Computed values

Crystal; Symmetry; System; Method; Remark; Result; experiment
FeB-type HfSi; Pnma; +0.5% biaxial strain in the (001) plane; GGA-PBEsol; -; volume 16.9 Å^3/atom; unstrained HfSi (Pnma): volume 16.97 Å³/atom (diffraction)
BaO₂Sn; P4mm, #99; under biaxial strain of -2.25% in the (001) plane, other dimensions fixed; DFT-LDA; doubtful: it relaxed to a cell whose proportions differ from the given one's by over 8%; "ΔE vs. the undeformed cell 12.59 meV atom⁻¹; mean biaxial stress (tension positive) -5.485 GPa"; -
Al₆AsP₅; P3m1, #156; biaxial ε_∥ = +2%, (0001) plane; CHGNet 0.3.0 (machine-learned potential); -; "ΔE vs. the undeformed cell 4.341 meV atom⁻¹; mean biaxial stress (tension positive) 1.580 GPa"; -
CaSn; Cmcm, #63; -; GGA-PBE; doubtful; mean magnitude of the group velocity on the Fermi surface 3.911 10⁵ m/s; -
zinc blende gallium phosphide; F4̄3m, #216; biaxial ε_∥ = +0.8%, (001) plane; MACE-MPA-0 (machine-learned potential); -; volume 21.0 Å^3/atom; unstrained GaP (F-43m): volume 20.24 Å³/atom (diffraction)
ordered InP₀.₆As₀.₄; R3m, #160; -; PBE+D3(BJ); doubtful: the gap is so narrow that the bands may be crossed or inverted; calculated bandgap energy 0.13 eV; InP0.6As0.4 (alloy, F-43m): band gap 0.93 eV (film, 4 K, photoluminescence)
ordered Sn₀.₇₅Ge₀.₂₅S₂; -; two-dimensional (2D) nanosheet, uniaxial ε = +1% along the shortest lattice translation; GGA-PBE; -; "ΔE vs. the undeformed cell 0.788 meV atom⁻¹; σ_2D (uniaxial, tensile positive) 0.641 N/m"; -
Pb3NBi; Pm-3m; -; r2SCAN meta-GGA; -; "mass per unit volume 10.63 g/cc; mean distance to the closest neighbouring atom 2.756 angstrom; unit-cell parameter a 5.091 angstrom; mean distance d_avg of the 2 nearest atoms from the Pb site 2.545 angstrom"; -
3C-silicon carbide; F4̄3m, #216; -; LDA (VWN); -; calculated lowest direct band-gap energy E_dir 4.495 eV; smallest direct gap 6.0 eV (3C, 298 K)
anatase titanium dioxide; -; biaxial ε_∥ = -3%, (100) plane; r2SCAN meta-GGA; -; calculated bandgap energy 2.51 eV; unstrained TiO2 (anatase, I41/amd): band gap 3.2 eV (bulk)
LiAlH4; P-43m; -; GGA-PBEsol; -; "lowest optical phonon frequency at Γ (imaginary shown as negative) 247.0 1/cm; average ε_∞ 3.387"; -
Pb₄S₄SeSn₂Te; Amm2, #38; -; GGA-PBEsol; -; calculated bandgap energy 0.71 eV; -
CuO₂Sn; P4mm, #99; ε_[100] = +1.5%, uniaxial; DFT-LDA; -; volume 14.6 Å^3/atom; -
Pb3ZrNb2O9; P4/mmm; +2% biaxial strain in the (001) plane, other dimensions held; LAK; -; near-Fermi-level density of states (DOS, window half-width ≈ 0.4 eV) 0.312 states/eV per atom; -
HfCrNbN3; Imm2; at 16 GPa; GGA-PBE; -; "near-Fermi-level density of states (DOS, window half-width ≈ 0.2 eV) 0.393 states/eV per atom; spin polarization near E_F 10.20 %; maximum atom-resolved spin moment 2.562 μB"; -
defect chalcopyrite CdGa2Se4; I-4; -; PBE+D3(BJ); -; calculated bandgap energy 1.49 eV; band gap 2.43 eV (single crystal, photoelectric measurements)
cubic perovskite lanthanum aluminate; -; ε_[110] = +2%, uniaxial; PET-OMAD-S (machine-learned potential); -; lowest optical phonon frequency at Γ (imaginary shown as negative) -79.74 1/cm; -
Si₂Sn; I4/mmm, #139; biaxial ε_∥ = -1.5%, (110) plane; GGA-PBEsol; -; (110) out-of-plane strain 0.327 %; -
AlAs₂B; P3̄m1, #164; -; GGA-PBEsol; -; near-Fermi-level density of states (DOS, window half-width ≈ 0.2 eV) 0.337 states/eV per atom; -
defect chalcopyrite mercury gallium selenide; I4̄, #82; ε_[001] = +1.5%, uniaxial; HSE06@PBE; -; calculated lowest direct band-gap energy E_dir 1.785 eV; unstrained HgGa2Se4 (thiogallate, I-4): smallest direct gap 1.95 eV (300 K, optical)
CCrN₃Ti₃; Cm, #8; ε_[001] = -1%, uniaxial; GGA-PBEsol; -; net magnetization 0.19 μ_B/atom; -
CaEuGe; Pnma, #62; -; PBE+U; -; "unit-cell parameter a 8.045 angstrom; b lattice parameter 4.941 angstrom; cell parameter along the c axis 9.143 angstrom"; -
Ba₂Bi₂O₅; P2₁/c, #14; biaxial ε_∥ = +1.2%, (001) plane; r2SCAN meta-GGA; -; volume 19.1 Å^3/atom; -
Al2PAs; R3m; -; GFN1-xTB (tight binding); -; "second-order elastic constant C44 27.80 GPa; ν_VRH 0.294; empirically predicted hardness H_V 4.927 GPa; polycrystalline longitudinal elastic wave velocity v_l 6.019 km s⁻¹; polycrystalline shear wave velocity 3.252 km s⁻¹; Debye temperature Θ_D from the average sound velocity 388.6 K"; -
Bi₂LaLi₃; P3̄m1, #164; biaxial ε_∥ = +2%, (0001) plane; GW (G₀W₀@PBE); doubtful: the gap is so narrow that the bands may be crossed or inverted; calculated bandgap energy 0.03 eV; -
cubic niobium carbide; -; -; GGA-PBE; -; bulk elastic modulus 302 GPa; bulk modulus 296 GPa
LiBiTe2; R3m; -; GGA-PBE; -; "mass per unit volume 5.026 g/cc; mean distance to the closest neighbouring atom 2.866 angstrom; unit-cell parameter a 5.117 angstrom; cell parameter along the c axis 20.59 angstrom; mean distance d_avg of the 4 nearest atoms from the Bi site 3.011 angstrom"; -
ordered RbCl₀.₆Br₀.₄; Immm, #71; biaxial ε_∥ = +1%, (001) plane; GGA-PBEsol; -; "ΔE vs. the undeformed cell 0.318 meV atom⁻¹; mean biaxial stress (tension positive) 0.263 GPa"; -
TaSi3Ge4; P-4m2; -; SCAN; -; near-Fermi-level density of states (DOS, window half-width ≈ 0.2 eV) 0.501 states/eV per atom; -
lithium zirconium nitride (Li₂ZrN₂); P3̄m1, #164; ε_[112̄0] = -1.5%, uniaxial; GW (G₀W₀@PBE); -; calculated bandgap energy 2.47 eV; -
Ag₂AlCu; P3m1, #156; ε_[112̄0] = -1.6%, uniaxial; PET-MAD-S 1.6 (machine-learned potential); -; "ΔE vs. the undeformed cell 1.352 meV atom⁻¹; uniaxial tensile stress (negative in compression) -1.855 GPa"; -
PtSi5C5Sn; P3m1; -; PET-OMat-S (machine-learned potential); -; volume 12.6 Å^3/atom; -